## BaLaCuS3 in Pnma
DFT (r2SCAN) results
shear modulus: 35 GPa
Young's modulus: 89 GPa

## cubic scandium sesquioxide
r2SCAN+rVV10 results
shear modulus: 87 GPa
Young's modulus: 226 GPa
expt.: shear modulus = 90.5 GPa (on a polycrystal), Young's modulus = 229 GPa (powder, sonic resonance)

## MnPdF6 in R-3
DFT (r2SCAN) results
shear modulus: 29 GPa
Young's modulus: 71 GPa

## BaRh3Ga2 in P6/mmm
DFT (r2SCAN) results
shear modulus: 62 GPa
Young's modulus: 159 GPa

## LaRhGa2 in Cmmm
DFT (PBEsol) results
shear modulus: 31 GPa
Young's modulus: 83 GPa

## ScZrPt6 in P63/mmc
DFT (r2SCAN) results
shear modulus: 95 GPa
Young's modulus: 249 GPa

## Na2Mg2(SO4)3 in C2/c
DFT (r2SCAN) results
shear modulus: 40 GPa
Young's modulus: 101 GPa

## Ca3Ga3Al in C2/m
DFT (r2SCAN) results
shear modulus: 31 GPa
Young's modulus: 76 GPa

## V3SiC in Cmcm
DFT (r2SCAN) results
shear modulus: 125 GPa
Young's modulus: 318 GPa

## Mn2Sc2O7 in Fd-3m
DFT (r2SCAN) results
shear modulus: 132 GPa
Young's modulus: 333 GPa

## SrFeTeO6 in C2
DFT (r2SCAN) results
shear modulus: 46 GPa
Young's modulus: 119 GPa

## Zr5Pb3O in P63/mcm
DFT (r2SCAN) results
shear modulus: 49 GPa
Young's modulus: 129 GPa

## Pb4SnTe5 in R-3m
r2SCAN+rVV10 results
shear modulus: 28 GPa
Young's modulus: 70 GPa

## NiRh2Te2 in Ibam
DFT (r2SCAN) results
shear modulus: 57 GPa
Young's modulus: 151 GPa

## SrCu3Mn4O12 in Im-3
r2SCAN+U results
shear modulus: 131 GPa
Young's modulus: 328 GPa

## CaGaP in Pnma
DFT (r2SCAN) results
shear modulus: 37 GPa
Young's modulus: 92 GPa